stannite Cu2HgSnSe4 [I-42m] (+4.5% uniaxial strain along [001]) was studied in SevenNet-l3i5 (machine-learned potential), where its average volume per atom equals 26 Å³/atom. Experimentally, unstrained Cu2HgSnSe4 (I-42m) has a volume of 24.25 Å³/atom (diffraction).

Hf2TaTiO8 [Pmm2] was studied in LDA (remark: doubtful: it includes the strain energy of another functional's geometry), where its formation energy from the elements equals -3.5 eV per atom.